hybrid DFT (HSE06) gives the (001) surface of Mn2Pd3 [I4/mmm] (15.5 Å film) (remark: not the ground state) a density of states within about 0.2 eV of the Fermi energy of 0.282 states/eV per atom, a spin polarization near the Fermi level of -20.09 % and a largest atomic spin magnetic moment of 4.419 μ_B.
DFT-PBEsol predicts that MoSi2-type Au2Al (101) [I4/mmm, No. 139] (film thickness 9.3 Å) has a density of states within about 0.2 eV of the Fermi energy of 0.304 states/eV per atom.
hybrid DFT (HSE06) gives the (110) surface of Gd2AgZn [P4/mmm] (10.1 Å film) a density of states within about 0.2 eV of the Fermi energy of 0.690 states/eV per atom, a spin polarization near the Fermi level of 24.87 % and a largest atomic spin magnetic moment of 7.380 μ_B.
DFT (r2SCAN) gives Hf2 N4 Sc3 (001) [C2/m, No. 12] (film thickness 20.2 Å) a density of states within about 0.2 eV of the Fermi energy of 0.399 states/eV per atom.
hybrid DFT (HSE06) predicts that Co1 Cu5 Y6 (001) [Immm, No. 71] (film thickness 7.2 Å) (remark: doubtful) has a density of states within about 0.2 eV of the Fermi energy of 0.680 states/eV per atom.
r2SCAN+rVV10 gives Ni1 Y1 Zn3 (010) [P21/m, No. 11] (film thickness 8.0 Å) a density of states within about 0.2 eV of the Fermi energy of 0.543 states/eV per atom.
r2SCAN+rVV10 predicts that the (100) surface of La4Cu2O [I4/mmm] (12.3 Å film) has a density of states within about 0.2 eV of the Fermi energy of 0.900 states/eV per atom.
In the lab, Ce1 H1 Ru1 Si1 (P4/nmm) shows an ordered moment of 1.68 μB (for Ce, 1.5 K, neutron powder diffraction). DFT-PBEsol predicts that Ce1 H1 Ru1 Si1 [P4/nmm, No. 129] has a density of states within about 0.2 eV of the Fermi energy of 1.253 states/eV per atom, a spin polarization near the Fermi level of 35.29 % and a largest atomic spin magnetic moment of 0.333 μ_B.
r2SCAN+SOC gives Al1 Ga2 Hf2 [Fdd2, No. 43] a density of states within about 0.2 eV of the Fermi energy of 0.475 states/eV per atom.
DFT-PBEsol predicts that the (101) surface of IrPtSn4 [P4/mmm] (14.8 Å film) has a density of states within about 0.2 eV of the Fermi energy of 0.301 states/eV per atom.
hybrid DFT (HSE06) gives the (100) surface of Cr4Ru [I4/m] (6.4 Å film) a density of states within about 0.2 eV of the Fermi energy of 0.738 states/eV per atom.
v2-sregTM gives Ag1 Au3 Sr2 (010) [Cm, No. 8] (film thickness 9.4 Å) a density of states within about 0.2 eV of the Fermi energy of 0.403 states/eV per atom.
DFT-PBEsol gives Ni3 Ta2 Zn1 (10-10) [P63/mmc, No. 194] (film thickness 12.6 Å) a density of states within about 0.2 eV of the Fermi energy of 1.091 states/eV per atom.
r2SCAN+rVV10 gives the (001) surface of Cr2Rh5 [C2/c] (16.9 Å film) (remark: doubtful) a density of states within about 0.2 eV of the Fermi energy of 1.048 states/eV per atom, a spin polarization near the Fermi level of 33.75 % and a largest atomic spin magnetic moment of 3.421 μ_B.
HISS predicts that a (11-20) slab of chromium aluminum carbide (Cr2AlC) [R3m, No. 160] (film thickness 5.6 Å) has a density of states within about 0.2 eV of the Fermi energy of 0.131 states/eV per atom, a spin polarization near the Fermi level of -39.08 % and a largest atomic spin magnetic moment of 2.843 μ_B.
EV93 gives B2 Ni5 Zr1 (100) [Immm, No. 71] (film thickness 8.4 Å) a density of states within about 0.2 eV of the Fermi energy of 0.529 states/eV per atom.
DFT-PBEsol predicts that C1 S3 Y4 [I4/mmm, No. 139] has a density of states within about 0.2 eV of the Fermi energy of 0.293 states/eV per atom, a Voigt–Reuss–Hill shear modulus of 70.18 GPa, a polycrystalline Young's modulus (Hill) of 172.3 GPa, a second-order elastic constant C11 of 263.7 GPa, a second-order elastic constant C12 of 30.02 GPa and a second-order elastic constant C13 of 31.23 GPa.
BEEF-vdW predicts that Ag3 Al5 (010) [Cm, No. 8] (film thickness 7.3 Å) has a density of states within about 0.2 eV of the Fermi energy of 0.398 states/eV per atom.
DFT-PBEsol predicts that the (001) surface of Au5Cu4 [I4/mmm] (7.3 Å film) (remark: doubtful) has a density of states within about 0.2 eV of the Fermi energy of 0.256 states/eV per atom.
DFT (LDA) gives a (111) slab of platinum(II,IV) oxide (Pt3O4) [Pm-3n, No. 223] (film thickness 4.8 Å) a density of states within about 0.2 eV of the Fermi energy of 1.298 states/eV per atom.
OFR2 gives In1 S1 Se1 Zr1 [R3m, No. 160] a density of states within about 0.2 eV of the Fermi energy of 0.497 states/eV per atom and a mean magnitude of the group velocity on the Fermi surface of 4.405 10⁵ m/s.
DFT-PBEsol gives Ta1 Zn8 [I4/mmm, No. 139] a density of states within about 0.2 eV of the Fermi energy of 0.392 states/eV per atom, a Voigt–Reuss–Hill shear modulus of 48.90 GPa, a polycrystalline Young's modulus (Hill) of 128.4 GPa, a second-order elastic constant C11 of 177.8 GPa, a second-order elastic constant C12 of 83.56 GPa and a second-order elastic constant C13 of 84.34 GPa.
DFT (r2SCAN) gives Ag4 La5 Y1 (110) [P4/mmm, No. 123] (film thickness 5.3 Å) (remark: doubtful) a density of states within about 0.2 eV of the Fermi energy of 1.441 states/eV per atom.
HISS predicts that Al4 Fe7 Ga1 (10-10) [P-3m1, No. 164] (film thickness 10.5 Å) has a density of states within about 0.2 eV of the Fermi energy of 0.182 states/eV per atom, a spin polarization near the Fermi level of 35.36 % and a largest atomic spin magnetic moment of 3.256 μ_B.
DFT-PBEsol predicts that Mn1 Ni3 (100) [I4/mmm, No. 139] (film thickness 5.2 Å) (remark: not the ground state) has a density of states within about 0.2 eV of the Fermi energy of 1.357 states/eV per atom, a spin polarization near the Fermi level of -32.62 % and a largest atomic spin magnetic moment of 3.563 μ_B.
hybrid DFT (HSE06) gives Mo5 Ta4 W1 (110) [P4/mmm, No. 123] (film thickness 9.0 Å) (remark: doubtful) a density of states within about 0.2 eV of the Fermi energy of 0.566 states/eV per atom.
hybrid DFT (HSE06) gives Cu1 Pd2 Zr1 (100) [Pmmn, No. 59] (film thickness 6.8 Å) a density of states within about 0.2 eV of the Fermi energy of 0.242 states/eV per atom.
DFT (r2SCAN) predicts that Al1 Ru4 Ti5 (110) [P4/mmm, No. 123] (film thickness 6.5 Å) has a density of states within about 0.2 eV of the Fermi energy of 0.797 states/eV per atom.
DFT (LDA) gives iron indium selenide (FeIn2Se4) [I-42m, No. 121] a density of states within about 0.2 eV of the Fermi energy of 0.518 states/eV per atom, a spin polarization near the Fermi level of -99.64 % and a largest atomic spin magnetic moment of 3.398 μ_B.
HISS gives Ga5 Ge1 (010) [Cmmm, No. 65] (film thickness 11.9 Å) (remark: doubtful) a density of states within about 0.2 eV of the Fermi energy of 0.344 states/eV per atom.
DFT (r2SCAN) predicts that the (10-10) surface of La3RuIn [P63/mmc] (6.5 Å film) has a density of states within about 0.2 eV of the Fermi energy of 0.990 states/eV per atom.
hybrid DFT (HSE06) predicts that the (100) surface of TaNbIn [I4mm] (8.7 Å film) has a density of states within about 0.2 eV of the Fermi energy of 0.793 states/eV per atom.